Q: What does DFT (PBEsol) give for orthorhombic SrCaCo2In8 (space group Pmm2)?
A: The cell volume per atom is 22.1 Å^3/atom.

Task: estimate the DFT (r2SCAN) result for hexagonal IrSb (space group P6_3/mmc).
Answer: cell volume per atom 19.5 Å^3/atom

Q: What does PET-OMat-S (machine-learned potential) give for Cu (space group Fm-3m) (-1.5% uniaxial strain along [001])?
A: The cell volume per atom is 11.8 Å^3/atom.
As measured, unstrained Cu (Fm-3m) has a volume of 11.58 Å³/atom (diffraction).

Task: estimate the PET-OMat-S (machine-learned potential) result for monoclinic Rh2FeSe6 (space group C2/m).
Answer: cell volume per atom 18.7 Å^3/atom

Q: What does DFT (PBEsol) give for monoclinic Ba3Sr3Ir3Al2Ga (space group Cm) (+1.6% uniaxial strain parallel to [010])?
A: The cell volume per atom is 33.6 Å^3/atom.

Task: estimate the LDA+U result for trigonal Sr2CdZnO2S2 (space group P3m1).
Answer: cell volume per atom 19.1 Å^3/atom

Q: What does DFT (r2SCAN) give for orthorhombic BaPbTi2O6 (space group Amm2)?
A: The cell volume per atom is 12.8 Å^3/atom.

Task: estimate the DFT (PBEsol) result for tetragonal lanthanum copper oxyselenide (LaCuOSe) (space group P4/nmm).
Answer: cell volume per atom 17.4 Å^3/atom
Experiment gives LaCuOSe (P4/nmm) a volume of 18.19 Å³/atom (diffraction).

Task: estimate the HISS+SOC result for orthorhombic VWB4 (space group Pmmm) (+2% uniaxial strain parallel to [100]).
Answer: cell volume per atom 8.2 Å^3/atom

Q: What does hybrid DFT (HSE06) give for h-tungsten(VI) oxide (space group P6/mmm)?
A: The cell volume per atom is 14.9 Å^3/atom.
In experiments on it, the volume is 14.99 Å³/atom (diffraction).

Q: What does DFT (PBEsol) give for Cr3Si-type Ti3Pt?
A: The cell volume per atom is 15.4 Å^3/atom.
Measurements on it find a volume of 15.91 Å³/atom (diffraction).

Task: estimate the DFT (PBEsol) result for cubic Pb2AlNbO6 (space group Fm-3m) (-1.2% uniaxial strain parallel to [110]).
Answer: cell volume per atom 11.9 Å^3/atom